optB88-vdW gives a 2D sheet of NbSe2 a work function of 5.70 eV.
r2SCAN gives Cu3Sn (P6_3/mmc) (uniaxially strained by +1.5% along [1-100]) (remark: doubtful: the k-mesh, or the interpolation on it, may be too coarse; without LO-TO splitting) a highest zone-center phonon of 224 cm⁻¹.
PBE gives Zn4SSe3 (Cm) a volume of 22.7 Å³ per atom.
PET-OMAD-S (machine-learned potential) gives PtNiSi2 (Pmc2_1) (uniaxially strained by -1.5% along [001]) an energy relative to the unstrained cell of 1.743 meV/atom and a uniaxial stress, positive in tension of -2.682 GPa.
PBEsol predicts that NiTeSe (P3m1) (uniaxially strained by +1% along [0001]) has a density of states within about 0.2 eV of the Fermi level of 0.490 states/eV per atom, a mean Fermi velocity of 5.493 10⁵ m/s, an energy relative to the unstrained cell of 0.398 meV/atom and a uniaxial stress, positive in tension of 0.675 GPa.
SevenNet-0 (machine-learned potential) predicts that PbGe9 (R3m) has a lowest optical phonon at the zone centre (negative if imaginary) of 20.32 cm⁻¹.
When FeS2 (Pa-3) is measured, a = 5.42 Å (C2 (pyrite type), diffraction) and the density is 5 g/cm³ (pyrite, specific gravity). PBE predicts that pyrite FeS2 (Pa-3) has a lattice constant a of 5.403 Å, a density of 5.051 g/cm³ and a mean distance to the nearest neighbour of 2.216 Å.
r2SCAN gives B6N5P (R32) a calculated smallest direct gap of 2.329 eV.
When unstrained C (diamond, Fd-3m) is measured, the band gap is 5.48 eV (298 K). GW (G0W0@PBEsol) predicts that diamond (C) (ε = -3% along [001], all other strain components zero) has a calculated band gap of 4.69 eV.
MACE-MPA-0 (machine-learned potential) gives RuNiAl2 (P4/mmm) (+1.6% biaxial strain in the (001) plane) an energy relative to the unstrained cell of 7.538 meV/atom and a mean in-plane stress, positive in tension of 5.726 GPa.
PBEsol predicts that TiMo2CrB4 (Amm2) (-1% biaxial strain in the (100) plane) has a density of states within about 0.2 eV of the Fermi level of 0.554 states/eV per atom.
rev-vdW-DF2 gives WMoS4 (P-6m2) (+1% (0001) biaxial strain) an energy relative to the unstrained cell of 3.251 meV/atom and a mean in-plane stress, positive in tension of 2.798 GPa.
PBE+U predicts that Gd3WC7 (Cmcm) has a formation energy of 0.42 eV per atom.
PET-MAD-S 1.6+D3(BJ) (machine-learned potential) predicts that HfSSe (P3m1) (+1.5% shear, axes [1-100] and [11-20]) has a lowest optical phonon at the zone centre (negative if imaginary) of 121.4 cm⁻¹.
PBE predicts that Hf2SnSiO8 (Cmm2) has a transverse speed of sound in a polycrystal of 3.816 km/s and an elastic Debye temperature of 561.8 K.
Measurements on unstrained CaCu3Ti4O12 (Im-3) find a band gap of 1.6 eV (powder, optical absorption at room temperature). PBEsol gives A-site-ordered perovskite CaCu3Ti4O12 (+0.75% (111) biaxial strain) a calculated band gap of 0.00 eV.